Computed values

With DFT (r2SCAN), we obtain for LiAu2 (space group P-3m1) (remark: without LO-TO splitting) a highest phonon wavenumber at q = 0 (without LO–TO splitting) of 405 cm-1. Calculations on Na2La2Ti3O10 (space group I4/mmm) (+1.5% biaxial strain in the (001) plane) with DFT-PBEsol yield a lattice parameter a of 3.886 Å, a c of 28.09 Å, a mass per unit volume of 4.911 g cm⁻³, a nearest-neighbor distance averaged over all atoms of 2.005 Å, a shortest O nearest-neighbour distance of 1.738 Å and a largest O–ligand distance in the first coordination shell of 1.982 Å. Experimentally, unstrained Na2La2Ti3O10 (I4/mmm) has a = 3.836, c = 28.538 Å (powder XRD). Calculations on Fe4P (space group Pm-3m) with revPBE yield a DOS within ~0.2 eV of E_F of 1.041 states/eV per atom, a spin polarization P close to the Fermi level of -62.17 % and a largest local magnetic moment (spin contribution) of 3.129 μ_B. Calculations on rock-salt TiN (ε_[001] = -1%, uniaxial) with rSCAN yield an average volume per atom of 9 Å³ per atom. In the lab, unstrained TiN (Fm-3m) shows a volume of 9.49 Å³/atom (diffraction). With DFT-PBEsol, we obtain for TiNbO4 (space group Cmmm) (remark: doubtful: it includes the strain energy of another functional's geometry) a relative energy vs. the P-421m polymorph of -9.01 meV atom⁻¹. With r2SCAN+D3(BJ), we obtain for SiO2 (space group I-42d) an average volume per atom of 14 Å³ per atom. In experiments on SiO2 (P3221), the volume is 12.55 Å³/atom (diffraction). With DFT-PBE, we obtain for FeCoPt (space group Imm2) a DOS within ~0.2 eV of E_F of 1.087 states/eV per atom, an average v_F of 2.761 10⁵ m/s, a spin polarization P close to the Fermi level of -64.40 % and a largest local magnetic moment (spin contribution) of 2.713 μ_B. With PET-OMAD-S (machine-learned potential), we obtain for Ti3Mo3C4Si2 (space group P3m1) (+1.6% (0001) biaxial strain) an average volume per atom of 12 Å³ per atom. With rigid-ion Morse (force field), we obtain for ZrSi3O8 (space group P3) an average volume per atom of 19 Å³ per atom. Calculations on GaAlCO (space group P3m1) with DFT-PBEsol yield a formation energy per atom of -0.9 eV/atom. Calculations on VNb2WC4 (space group Pmm2) with DFT (LDA) yield a calculated VBM–CBM gap of 0.0 eV. With DFT-PBEsol, we obtain for CoFe (space group Cmmm) an average volume per atom of 11 Å³ per atom. In experiments on CoFe (Pm-3m), the volume is 11.66 Å³/atom (diffraction). Calculations on wurtzite AlSb (space group P63mc) (started as Cmc21) with DFT-PBE yield an average volume per atom of 30 Å³ per atom. In experiments on AlSb (F-43m), the volume is 28.86 Å³/atom (diffraction). With AM05, we obtain for calcite-type ScBO3 a calculated VBM–CBM gap of 4.3 eV. Calculations on WMoSe2Te2 (space group P-6m2) (+2.25% uniaxial strain along [1-100]) with PBE+rVV10L yield an electron effective mass m* of 0.48 m0. With GLLB-SC, we obtain for SrZnO2 (space group P3m1) (at 0.5 GPa) a calculated direct band gap of 3.389 eV. In the lab, SrZnO2 (Pnma) shows a band gap of 3.95 eV (nanostructure, optical absorption edge). With PBE+D3(BJ), we obtain for SnZnO2 (space group P21/m) an electron effective mass m* of 0.39 m0. With SevenNet-0 (machine-learned potential), we obtain for Al4Sb3P (space group P-43m) (P-43m order) an average volume per atom of 27 Å³ per atom. Calculations on Ag4VF7 (space group Cm) with PBE+U yield an average volume per atom of 19 Å³ per atom. With RPBE, we obtain for MgGeN2 (space group P3m1) (+3% (0001) biaxial strain) an average volume per atom of 14 Å³ per atom. Calculations on Mo2SSe3 (space group P-6m2) with MS2 yield an electron effective mass m* of 0.67 m0. Calculations on Ga5P2As3 (space group R3m) ((0001) plane strained biaxially by -4.5%, remaining dimensions unchanged) with DFT-PBE yield a calculated VBM–CBM gap of 0.9 eV. In experiments on unstrained GaAs0.6P0.4 (alloy, F-43m), the band gap is 1.91 eV (300 K). With PET-OMat-S+D3(BJ) (machine-learned potential), we obtain for In3GaTe4 (space group P3m1) a bulk modulus B of 25 GPa. With DFT-PBEsol, we obtain for AuBSi (space group P63/mmc) a lattice parameter a of 3.447 Å, a mass per unit volume of 9.521 g cm⁻³ and a nearest-neighbor distance averaged over all atoms of 2.267 Å.